Calculated properties

At the HSE level, a (11-20) film of TlCdInBr6 (about 10 Å thick) shows an electron affinity (EA) of 3.75 eV.
At the r²SCAN level, the (100) surface of Sc2Ru3Al (Cmmm) (6.5 Å film) shows an E_surf of 2.20 J/m^2.
According to r2SCAN+rVV10, a two-dimensional crystal of Mo1 Re1 S2 Se2 (Pm) (2-layer-thick film) has an electronic DOS in a window of about ±0.2 eV centered on the Fermi energy of 0.496 states/eV per atom.
At the HSE level, Co4 Si3 Zn1 (R3) shows an electronic DOS in a window of about ±0.4 eV centered on the Fermi energy of 0.184 states/eV per atom, a spin polarization near the Fermi level of -28.91 % and a maximum spin magnetic moment on a single atom of 0.871 μ_B.
At the TM level, a two-dimensional crystal of Sb₂Se₃ (antimony(III) selenide) (P2₁/c) (2-layer-thick film) shows a valence band maximum below the vacuum level of 5.25 eV. Measurements on Sb2Se3 (orthorhombic, Pbnm setting, Pnma) find an ionisation energy of 5.13 eV ((100) face, XPS valence band edge and secondary electron cut-off).
According to r²SCAN, zeta-V₄C₃ has a cell volume per atom of 9.7 Å³ per atom.
At the GGA-PBEsol level, a neutral Rh vacancy in Ta4Rh3 (P6/mmm) (28-atom cell, Rh-rich) shows an E_form of 3.34 eV.
At the GGA-PBEsol level, CdVO3 (Pnma) shows a maximum spin magnetic moment on a single atom of 0.742 μ_B.
According to HSE, tungsten-site molybdenum in Mn1 N2 W1 (P6₃/mmc) (1 out of 8) has an electronic DOS in a window of about ±0.4 eV centered on the Fermi energy of 0.124 states/eV per atom, a spin polarization near the Fermi level of 10.08 %, a M_tot per cell of 39.74 μ_B and a maximum spin magnetic moment on a single atom of 4.088 μ_B.
At the TM level, Bi1 Sc1 Se1(110) (P4/nmm) (10.8-Å-thick slab) (remark: doubtful: it includes the strain energy of another functional's geometry) shows an E_surf of 0.52 J/m^2.
According to GFN1-xTB (tight binding), a neutral vacant silicon site (site 1 of 3) in C1 Si9 (I4̄) (30-atom supercell) has a theoretical occupied-unoccupied gap of 0.098 eV.
According to HSE, Ba3Lu2O5Te (P4/mmm) has a lattice constant a of 4.373 angstrom, a unit cell dimension c of 11.78 angstrom, a ρ of 7.146 g/cm^3, a mean NN distance of 2.475 angstrom and an average bond length from Ba to its 4 closest atoms of 2.842 angstrom.
At the GGA-PBEsol level, Sc5Bi (Cmmm) shows a K_0 of 62 GPa.
According to r²SCAN, P2 Rh3 (C222) has an electronic DOS in a window of about ±0.4 eV centered on the Fermi energy of 0.504 states/eV per atom.
At the r2SCAN+rVV10 level, a two-dimensional crystal of orthorhombic silicon diphosphide (Pnma) (3-layer-thick film) shows a m_h* (harmonic average over directions) of 0.880 m₀.
According to GGA-PBEsol, ordered In₀.₄Ga₀.₄Al₀.₂Sb(100) (I4̄m2) (8.9-Å-thick slab) has an electron affinity (EA) of 4.01 eV.